DFT results

With MACE-MPA-0 (machine-learned potential), we obtain for PbNbO3 (No. 221) (remark: without LO-TO splitting) an ω_max(Γ) of 409 cm^-1.
With PBE, we obtain for Heusler LiAg2Sn (remark: without LO-TO splitting) an ω_max(Γ) of 262 cm^-1.
Calculations on InAuSb2 (No. 156) (using the InGaSb2 cell parameters) with PBE (remark: without LO-TO splitting) yield an ω_max(Γ) of 147 cm^-1.
Calculations on a sheet of ordered InSe0.5S0.5 (biaxial strain ε∥ = +1.2%) with PBEsol (remark: without LO-TO splitting) yield an ω_max(Γ) of 268 cm^-1.
Calculations on Ti4VCN4 (No. 160) with MACE-MPA-0 (machine-learned potential) (remark: without LO-TO splitting) yield an ω_max(Γ) of 594 cm^-1.
With PET-OMAD-S (machine-learned potential), we obtain for Cd4BeZnSe2Te4 (No. 156) (remark: without LO-TO splitting) an ω_max(Γ) of 529 cm^-1.
With MACE-MPA-0 (machine-learned potential), we obtain for RuFe4 (No. 69) (remark: without LO-TO splitting) an ω_max(Γ) of 267 cm^-1.
Experimentally, Si0.5Ge0.5 (diamond-type random alloy, Fd-3m) has a highest zone-centre phonon of 490 cm⁻¹ (film, 300 K, Raman scattering). With LDA, we obtain for wurtzite SiGe (P63mc) (remark: without LO-TO splitting) an ω_max(Γ) of 409 cm^-1.
When unstrained ZnS (F-43m) is measured, the highest zone-centre phonon is 277 cm⁻¹ (Raman scattering at room temperature). Calculations on cubic ZnS (uniaxial strain ∥ [111]: -2%) with PET-MAD-S 1.6 (machine-learned potential) (remark: without LO-TO splitting) yield an ω_max(Γ) of 284 cm^-1.
Calculations on La3PrO4Cl4 (No. 107) with MACE-MPA-0 (machine-learned potential) (remark: without LO-TO splitting) yield an ω_max(Γ) of 496 cm^-1.
Experimentally, CuP2 (monoclinic, P21/c) has a highest zone-centre phonon of 496 cm⁻¹ (film, 300 K, Raman). Calculations on CuP2 (No. 14) with r²SCAN (remark: without LO-TO splitting) yield an ω_max(Γ) of 492 cm^-1.
With SevenNet-l3i5 (machine-learned potential), we obtain for LaTaO2Se2 (No. 166) (remark: without LO-TO splitting) an ω_max(Γ) of 620 cm^-1.
With PBE, we obtain for SnC7 (No. 146) (remark: without LO-TO splitting) an ω_max(Γ) of 1034 cm^-1.
Calculations on fluorite-type CoSi2 (under biaxial strain of -4.5% in the (001) plane, other dimensions fixed) with PET-OMat-S (machine-learned potential) (remark: without LO-TO splitting) yield an ω_max(Γ) of 395 cm^-1.
With EAM (force field), we obtain for Fe4CoPd5 (No. 123) (remark: without LO-TO splitting) an ω_max(Γ) of 249 cm^-1.
With SevenNet-0 (machine-learned potential), we obtain for ScNbO4 (No. 65) (remark: without LO-TO splitting) an ω_max(Γ) of 743 cm^-1.
Calculations on chalcopyrite AgInS2 (I-42d) (-1% biaxial strain in the (110) plane) with r²SCAN (remark: without LO-TO splitting) yield an ω_max(Γ) of 327 cm^-1.
Calculations on L12 Fe3Ge with PET-OMat-S (machine-learned potential) (remark: without LO-TO splitting) yield an ω_max(Γ) of 283 cm^-1.
With r²SCAN, we obtain for In2GaAlS6 (No. 187) (remark: without LO-TO splitting) an ω_max(Γ) of 445 cm^-1.
Calculations on CoAl3 (No. 123) (uniaxial strain ∥ [100]: -1.2%) with EAM (force field) (remark: without LO-TO splitting) yield an ω_max(Γ) of 302 cm^-1.
Calculations on Pb2SiC (No. 8) with MACE-MPA-0 (machine-learned potential) (remark: without LO-TO splitting) yield an ω_max(Γ) of 731 cm^-1.
With MACE-MPA-0+D3(BJ) (machine-learned potential), we obtain for KNbS3 (No. 160) (remark: without LO-TO splitting) an ω_max(Γ) of 373 cm^-1.
As measured, ZnGeN2 (Pna21) at ambient pressure has a highest zone-centre phonon of 785.9 cm⁻¹ (single crystal, polarized micro-Raman). Calculations on ZnGeN2 (No. 160) (under 3 GPa pressure) with PBEsol (remark: without LO-TO splitting) yield an ω_max(Γ) of 794 cm^-1.
With MACE-MPA-0 (machine-learned potential), we obtain for In2AlBi3 (No. 156) (remark: without LO-TO splitting) an ω_max(Γ) of 230 cm^-1.